compound  symmetry  theory  remark  result  experiment
N6 Sr1  C2/c  r2SCAN+rVV10  -  total magnetic moment per atom 0.00 Bohr magnetons per atom  -
Ta2PdSi  I4/mcm  DFT-PBE  -  formation energy from the elements -0.36 eV/atom  -
Sr2CoO2Cl2  I4/mmm  DFT (r2SCAN)  -  calculated bandgap energy 1.54 eV  -
ZnGeN2  Pmc21  hybrid DFT (HSE06)  -  cell volume per atom 11.3 Å3/atom  ZnGeN2 (Pna21): volume 11.40 Å³/atom (diffraction)
half-Heusler TiPtSn  F-43m  r2SCAN+rVV10  -  formation energy from the elements -0.93 eV/atom  -
TiAl3-type Pd$_3$In  I4/mmm  DFT (r2SCAN)  -  compression modulus 161 GPa  -
Cr1 F4 Fr1  P-62m  r2SCAN+U+rVV10  -  formation energy from the elements -3.10 eV/atom  -
Fe5 Si2 Ti1  P4/mmm  DFT (r2SCAN)  the magnetic order is undecided  total magnetic moment per atom 0.51 Bohr magnetons per atom  -
Si3H(NH2)NCl7  P1  r2SCAN+D4  -  formation energy from the elements -1.13 eV/atom  -
F6 Tl1 W1  R-3m  DFT (r2SCAN)  the magnetic order is undecided  maximum local magnetic moment 0.43 Bohr magnetons; J$_s$ 0.09 T; energy advantage of parallel spin alignment over the best alternative arrangement 0.0 meV per magnetic atom  -
Bi1 Ir1 S3  Pnma  r2SCAN+rVV10  -  formation energy from the elements -0.49 eV/atom  -
I2 Sb2 Si1 Ta4  C2/m  r2SCAN+rVV10  -  cell volume per atom 26.1 Å3/atom  -
Co3 Fe14 Y2  R-3m  DFT (r2SCAN)  -  density 7.30 g/cc; decomposition energy (negative if stable) 27 meV per atom; cohesive energy (E$_{coh}$) 4.68 eV/atom; N(E$_F$) 0.47 per eV per atom  -
SrPbP2S6  P21  hybrid DFT (HSE06)  -  calculated bandgap energy 3.53 eV  -
Br2 Pd1  C2/m  hybrid DFT (HSE06)  -  calculated E$_g$^dir 2.09 eV  -
Co4NiGa  P-6  DFT (r2SCAN)  -  maximum local magnetic moment 1.89 Bohr magnetons; J$_s$ 1.29 T; magnitude of the spin polarisation P at the Fermi energy 71 %; energy advantage of parallel spin alignment over the best alternative arrangement 71 meV per magnetic atom  -